First-principles data

## Ca2EuVO6 (R-3)
DFT-r2SCAN results
shear modulus of elasticity: 62 GPa
Young's modulus: 162 GPa

## BiTlTe₂ (#166), spin polarisation off
r2SCAN+rVV10 results
calculated direct band gap: 0.55 eV

## Zn₃Fe (#221)
DFT-r2SCAN results
D_calc: 8.04 g/cm^3
cohesive energy E_c: 2.29 eV atom⁻¹
electronic density of states at the Fermi level N(E_F): 0.347 per eV per atom

## FeCa₄O₅ (#12)
r2SCAN+U+rVV10 results
largest atom-resolved magnetic moment: 3.48 μB
μ_0M: 0.00 T
energy change from FM to the most stable non-FM ordering: -15 meV per magnetic atom

## cubic HfO2 (Fm-3m)
DFT-HSE06 results
calculated direct band gap: 5.41 eV
expt.: HfO2 (monoclinic, P21/c): smallest direct gap 5.61 eV (powder, 300 K, diffuse reflectance)

## Zn₂Ag₂Ca₃P₄ (#164)
DFT-HSE06 results
calculated direct band gap: 0.08 eV

## Al9O3N7 (R3m)
DFT-r2SCAN results
shear modulus of elasticity: 122 GPa
Young's modulus: 308 GPa

## VN₂F₂ (#123)
r2SCAN+rVV10 results
enthalpy of formation: -1.82 eV atom⁻¹